Calculated properties

r2SCAN run on Au2GeSiS4 (Fmm2) (remark: without LO-TO splitting) finished: highest Γ-point phonon frequency = 513 cm^-1
HSE06+D3 run on TiSb2O6F2 (P-3) (remark: without LO-TO splitting) finished: highest Γ-point phonon frequency = 900 cm^-1
PBEsol run on Sc2TeS (R3m), -1% biaxial strain in the (11-20) plane (remark: without LO-TO splitting) finished: highest Γ-point phonon frequency = 362 cm^-1
PBEsol run on Mg3ZnS3Se (R3m) (remark: without LO-TO splitting) finished: highest Γ-point phonon frequency = 389 cm^-1
r2SCAN run on Al4GaN2As3 (R3m) (remark: without LO-TO splitting) finished: highest Γ-point phonon frequency = 714 cm^-1
r²SCAN+rVV10 run on ZnTi2Cl4 (C2/m), at 2 GPa (remark: doubtful: the k-mesh, or the interpolation on it, may be too coarse; without LO-TO splitting) finished: highest Γ-point phonon frequency = 404 cm^-1
r²SCAN+rVV10 run on MnSr2O2Cl2 (I4/mmm) (remark: without LO-TO splitting) finished: highest Γ-point phonon frequency = 504 cm^-1
PET-OMat-S (machine-learned potential) run on Pd4HfMg3 (P4/mmm) (remark: without LO-TO splitting) finished: highest Γ-point phonon frequency = 282 cm^-1
Stillinger-Weber (force field) run on Zn6SeSTe4 (I222) (remark: doubtful: it relaxed to a cell whose proportions differ from the given one's by over 8%; without LO-TO splitting) finished: highest Γ-point phonon frequency = 389 cm^-1
r2SCAN run on Zn4Cd2SeS5 (P1), +3% uniaxial strain along [001] (remark: without LO-TO splitting) finished: highest Γ-point phonon frequency = 319 cm^-1
r2SCAN run on InPbSnI7 (Cm) (remark: without LO-TO splitting) finished: highest Γ-point phonon frequency = 171 cm^-1
r2SCAN run on InPdAu2Cu (P3m1) (remark: doubtful: this method may have relaxed the cell to another structure than the given one; without LO-TO splitting) finished: highest Γ-point phonon frequency = 193 cm^-1
MACE-MPA-0 (machine-learned potential) run on NiZr3O (Cmcm), +1% biaxial strain in the (001) plane (remark: without LO-TO splitting) finished: highest Γ-point phonon frequency = 331 cm^-1
PBEsol run on GaAlIn2P2Sb2 (Pm) (remark: without LO-TO splitting) finished: highest Γ-point phonon frequency = 362 cm^-1
r2SCAN run on GaN (R3m) (remark: without LO-TO splitting) finished: highest Γ-point phonon frequency = 724 cm^-1; vs lab value: GaN (F-43m): highest zone-centre phonon 552 cm⁻¹
PBEsol run on ZrHf3Ge4Sb4 (I4mm), at 4 GPa (remark: without LO-TO splitting) finished: highest Γ-point phonon frequency = 240 cm^-1
r2SCAN run on Sc2MnAuC (P4/mmm) (remark: not the ground state; without LO-TO splitting) finished: highest Γ-point phonon frequency = 646 cm^-1
HSE06 run on Al3Ga2InAs6 (P3m1) (remark: without LO-TO splitting) finished: highest Γ-point phonon frequency = 384 cm^-1
rigid-ion Morse (force field) run on Sr2SiO4 (I4/mmm) (remark: without LO-TO splitting) finished: highest Γ-point phonon frequency = 798 cm^-1
PBEsol run on Sr2HFCl2 (P-4m2) (remark: without LO-TO splitting) finished: highest Γ-point phonon frequency = 895 cm^-1
PBEsol run on MgHg2S3 (Cc) (remark: without LO-TO splitting) finished: highest Γ-point phonon frequency = 344 cm^-1
PBEsol run on CuAu2SiTe4 (I-4) (remark: without LO-TO splitting) finished: highest Γ-point phonon frequency = 319 cm^-1
r2SCAN run on CuAuK2Se2 (C2/m) (remark: without LO-TO splitting) finished: highest Γ-point phonon frequency = 312 cm^-1
HSE06 run on RhPt3 (Pm-3m), at 2 GPa (remark: without LO-TO splitting) finished: highest Γ-point phonon frequency = 212 cm^-1
PBEsol run on HgAu2SiS3Te (Cm) (remark: doubtful: it relaxed to a cell whose proportions differ from the given one's by over 8%; without LO-TO splitting) finished: highest Γ-point phonon frequency = 496 cm^-1
PBEsol run on RbClF2 (R-3m), on the lattice of KClF2 (remark: without LO-TO splitting) finished: highest Γ-point phonon frequency = 481 cm^-1
PBEsol run on NbRbO3 (P4mm) (remark: without LO-TO splitting) finished: highest Γ-point phonon frequency = 844 cm^-1
GFN1-xTB (tight binding) run on Pb4GeSe3Te2 (R3m) (remark: without LO-TO splitting) finished: highest Γ-point phonon frequency = 187 cm^-1
HSE06 run on Sn2Cu2Mg (C2/m) (remark: without LO-TO splitting) finished: highest Γ-point phonon frequency = 212 cm^-1
LDA run on alpha-NaFeO2-type SrHfN2 (R-3m) (remark: without LO-TO splitting) finished: highest Γ-point phonon frequency = 622 cm^-1
r2SCAN run on SnSrS2 (R-3m), on the lattice of SrPbS2 (remark: without LO-TO splitting) finished: highest Γ-point phonon frequency = 235 cm^-1
PET-OMAD-S+D3(BJ) (machine-learned potential) run on Ga5PAs4 (R3m) (remark: without LO-TO splitting) finished: highest Γ-point phonon frequency = 364 cm^-1